DFT results

Hf4N3 (I4/mmm)
functional: PET-MAD-S 1.6 (machine-learned potential)
volume: 13.2 A^3/atom

TiRhCuSi2 (I-4m2)
functional: r2SCAN meta-GGA
mass per unit volume: 6.439 g/cm3
mean nearest-neighbour (NN) spacing: 2.407 Å
cell length a: 3.653 Å
unit cell dimension c: 10.46 Å
⟨dNN⟩ (Ti site, 16-fold coordination): 3.003 Å

Ba2Sr2Ti2Te7Se (P1)
functional: r2SCAN meta-GGA
conduction-band effective mass: 1.64 m_e

SrPdCuGe2 (I-4m2)
functional: GGA-PBEsol
incompressibility: 86 GPa

Pb2SnF8 (C2/m)
functional: SevenNet-0 (machine-learned potential)
volume: 17.5 A^3/atom

K2PbBiSb (Ima2)
functional: HISS
computed electronic band gap: 0.54 eV

CaV2Ga4 (I4/mmm)
functional: PET-OMAD-S (machine-learned potential)
C44: 65.07 GPa
VRH Poisson's ratio: 0.233
polycrystalline P-wave velocity: 5.591 km/s
transverse acoustic velocity vT in polycrystalline form: 3.299 km/s
Debye temperature ΘD from the average sound velocity: 432.9 K

YNi (Pm-3m)
functional: r2SCAN meta-GGA
volume: 19.1 A^3/atom
observed: YNi (Pnma): volume 20.34 Å³/atom (diffraction)

Zr3Al3Si2C4 (P-3m1)
functional: HSE06 hybrid DFT
remark: without LO-TO splitting
highest optical phonon frequency at Γ: 687 cm⁻¹

ruthenium monoboride (Immm)
functional: r2SCAN meta-GGA
mass per unit volume: 9.061 g/cm3
mean nearest-neighbour (NN) spacing: 1.967 Å
cell length a: 2.915 Å
length of lattice vector b: 4.935 Å
unit cell dimension c: 5.702 Å
shortest Ru–X distance (X any atom): 2.126 Å

Ag3CuPd2Sn2 (Amm2)
functional: HSE06 hybrid DFT
density of states within about 0.2 eV of the Fermi energy: 0.304 states/eV per atom

Lu2MnNi3Ge4 (C222)
functional: GGA-PBEsol
volume: 15.2 A^3/atom